Formula, Symmetry, Case, Method, Remark, Result, experimental value
ordered CoGe0.5Si0.5, #4, -, SevenNet-l3i5 (machine-learned potential), -, volume 11.7 Å³ per atom, -
ordered NiGe0.5Si0.5, #26, -1% biaxial strain in the (010) plane, PBEsol, -, volume 12.4 Å³ per atom, -
D022-Ga3Ti, -, -, LDA, -, volume 14.8 Å³ per atom, volume 15.67 Å³/atom (diffraction)
Mo3N6NbTi2, #156, -, PBE, -, ρ 7.716 g/cm^3; average distance from each atom to its closest neighbor 2.137 angstrom; cell parameter a 2.999 angstrom; lattice parameter c 15.49 angstrom; average of the 6 shortest interatomic distances from the Nb site 2.208 angstrom, -
rutile-type zirconium oxide, #136, "+2.4% biaxial strain in the (100) plane, other dimensions held", HSE06@PBE, -, computed electronic band gap 5.32 eV, unstrained ZrO2 (P21/c): band gap 5.5 eV
Nb3P, I-42m, at 5 GPa, PBEsol, "doubtful: the average over energy may be far from the value at the Fermi level itself, and can even change the other way", mean density of states in a window of roughly ±0.4 eV centred on E_F 0.824 states/eV per atom, -
WGe2, I4/mmm, +0.5% biaxial strain in the (100) plane, PBEsol, -, computed electronic band gap 0.00 eV, -
TiO2 (titania), #227, -, PET-OMat-S+D3(BJ) (machine-learned potential), -, bulk elastic modulus 92 GPa, TiO2 (phase not stated): bulk modulus 215 GPa
InN6Sc2Y3, #8, -, SevenNet-0 (machine-learned potential), -, volume 13.4 Å³ per atom, -
CaCd2HfSn4, #123, -, rev-vdW-DF2, -, bulk elastic modulus 52 GPa, -
HgZnSTe, R3m, -, PBE, -, volume 28.0 Å³ per atom, -
rocksalt lithium fluoride, -, -, PBE, without LO-TO splitting, highest-frequency Γ mode without LO–TO splitting 273 cm-1, highest zone-centre phonon 305.2 cm⁻¹
cubic perovskite BaMoO3, Pm-3m, +2% biaxial strain in the (110) plane, PBEsol, -, total energy per atom referenced to zero strain 10.06 meV atom⁻¹; ⟨σ_∥⟩ (tension positive) 6.288 GPa, -
CoHfLi2P2, #115, -, PET-OMat-S (machine-learned potential), without LO-TO splitting, highest-frequency Γ mode without LO–TO splitting 358 cm-1, -
AgCo, #187, -1% uniaxial strain along [11-20], PBE, -, mean density of states in a window of roughly ±0.2 eV centred on E_F 0.977 states/eV per atom; avg. Fermi velocity v_F 3.443 10⁵ m/s; spin polarisation near the Fermi level -69.78 %; largest atomic spin magnetic moment 1.817 Bohr magnetons; total energy per atom referenced to zero strain 0.822 meV atom⁻¹; uniaxial stress σ (positive in tension) -1.741 GPa, -
CoIrRu2Si8, #160, -, PBEsol, -, ΔH_f -0.44 eV/atom, -